DFT results

Mn2CoAl [F-43m], +4.5% shear strain between [110] and [001] / DFT (r2SCAN) / calculated band gap 0.00 eV
monoclinic Cs4AuCuAs2 [#12] / DFT (PBEsol) / mean electron effective mass 0.39 electron masses
orthorhombic K2TeS2 [#36], at the lattice parameters of Rb2TeS2 / PET-OMat-S (machine-learned potential) / lowest optical phonon at the zone centre (negative if imaginary) 10.96 cm⁻¹
monoclinic Ca2Mg3Pd2 [#12] / r2SCAN+rVV10 / volume 22.5 Å³ per atom
rhombohedral SbAl2B2As5 [#160] / DFT (r2SCAN) / density 4.610 g/cm³ / mean distance to the nearest neighbour 2.273 Å / lattice constant a 3.722 Å / lattice constant c 51.53 Å / mean distance from the Sb site to its 4 nearest neighbours 2.812 Å
rhombohedral GeSi5C6 [#146] / DFT (r2SCAN) / density 3.726 g/cm³ / mean distance to the nearest neighbour 1.889 Å / lattice constant a 5.368 Å / lattice constant c 15.28 Å / mean distance from the Ge site to its 4 nearest neighbours 1.962 Å
ScRuCoIn [F-43m] / PET-OMat-S (machine-learned potential) / shear modulus (Hill average) 58.92 GPa / Young's modulus (Hill average) 154.5 GPa / elastic constant C11 204.7 GPa / elastic constant C12 102.6 GPa / elastic constant C44 64.83 GPa / Poisson's ratio (Hill average) 0.311
cubic MnGe4 [#229] / DFT (r2SCAN) / net magnetic moment 0.68 μB per atom
rhombohedral ordered Mg0.5Hg0.5O [#166], under 8 GPa / MS0 / volume 12.5 Å³ per atom
rhombohedral AuGePSe [#160] / revTPSS (remark: doubtful: it includes the strain energy of another functional's geometry) / formation energy 0.08 eV per atom
tetragonal LaNi2In2B [#123] / PET-OMat-S (machine-learned potential) / bulk modulus 100 GPa
tetragonal Mg6Zn2N [#123] / vdW-DF (remark: doubtful: it includes the strain energy of another functional's geometry) / formation energy -0.28 eV per atom
tetragonal ordered LiMg0.5Cd0.5As [#115] / DFT (PBEsol) (remark: doubtful) / mean electronic relative permittivity 10.60 / long-wavelength refractive index (mean over directions) 3.256
cubic YbNi4Au [#216] / HSEsol / net magnetic moment 0.38 μB per atom
tetragonal FePt2Cu [#123] / hybrid DFT (HSE06) / lowest optical phonon at the zone centre (negative if imaginary) 73.68 cm⁻¹
cubic ScAlF6 [#225], at the lattice parameters of YAlF6 / DFT (r2SCAN) / static dielectric constant 8.0
orthorhombic BaAgGe3 [#42] / PET-OMAD-S (machine-learned potential) / highest zone-centre vibration of the computed cell 194.2 cm⁻¹
BeS [P42/mnm] / DFT-LDA / volume 14.4 Å³ per atom
tetragonal SrSiN2 [#122] / DFT (r2SCAN) / highest zone-centre vibration of the computed cell 942.9 cm⁻¹
GaB2N2P [I-4m2] / PBE0 / calculated smallest direct gap 2.689 eV
orthorhombic CsCuSe [#63], +2.4% strain along [100], no Poisson relaxation / DFT (r2SCAN) / calculated band gap 1.84 eV
BaZrS3 [C2/m] / DFT (PBEsol) / shear modulus (Hill average) 18.13 GPa / Young's modulus (Hill average) 47.74 GPa / Poisson's ratio (Hill average) 0.317 / longitudinal speed of sound in a polycrystal 3.933 km/s / transverse speed of sound in a polycrystal 2.036 km/s / elastic Debye temperature 233.1 K [measured: BaZrS3 (Pnma): Young's modulus = 84.2 GPa (single crystal, nanoindentation)]
cubic Fr2NaAlF6 [#225] / r2SCAN+D4+SOC / mean electron effective mass 0.41 electron masses
tetragonal TiMo2Ru [#139], at the lattice parameters of TiTa2Ru / DFT (PBEsol) / calculated band gap 0.00 eV